Simulation summary

Na3TiF6 (P21/c) by r2SCAN+U -> spin polarisation of the current along its most favourable direction 0.0 %, maximal altermagnetic spin-splitting energy 0.00 eV, average altermagnetic spin splitting 0.000 eV, stabilization energy of the best altermagnetic state over the best non-altermagnetic state 0.0 meV per magnetic atom
Al1 Br6 Sb1 (Cm, monoclinic) by r²SCAN -> electronic part of the relative permittivity at the r²SCAN level 3.74
Ta2CCl2 (R-3m) by r2SCAN+rVV10 -> V/N 15.6 Å³/atom
Ga5 Ir4 Li9 (P-3m1, trigonal) by r²SCAN -> net spin moment 0.00 μ_B/atom
Mn1 O4 U1 (R-3m, rhombohedral) by r2SCAN+U -> theoretical density 8.30 g/cm³ [observed: Mn1 O4 U1 (Imma): density = 7.38 g/cm³ (directly measured, about 2% below X-ray density)]
B5 Be1 Gd1 Mo2 (P63/mmc, hexagonal) by r²SCAN -> bulk modulus 236 GPa
Cd2 Cu1 In1 Se4 (Cm, monoclinic) by r2SCAN+rVV10 -> ΔEf -0.60 eV atom⁻¹
KFeO2 (Pna21) by GGA-PBE -> largest atomic magnetic moment 3.19 μ_B, saturation magnetization 0.00 T, energy by which FM order is favored over the best competing order -654.9 meV per magnetic atom [observed: KFeO2 (Pbca): ordered moment = 3.91 μB (for Fe)]
C3 La1 Sr1 (I213, cubic) by r²SCAN -> theoretical density 4.91 g/cm³, atomization energy per atom 5.88 eV atom⁻¹, DOS at EF 0.28 per eV per atom
Lu12 Ni2 Sn3 (I4/mmm, tetragonal) by r²SCAN -> theoretical density 9.99 g/cm³, atomization energy per atom 4.59 eV atom⁻¹, DOS at EF 0.49 per eV per atom
CsNiO2 (C2/m) by r²SCAN -> ΔEf -1.33 eV atom⁻¹
Cr1 O3 (Ama2, orthorhombic) by HSE -> calculated lowest direct bandgap 3.65 eV [observed: optical gap = 2.0 eV (crystalline)]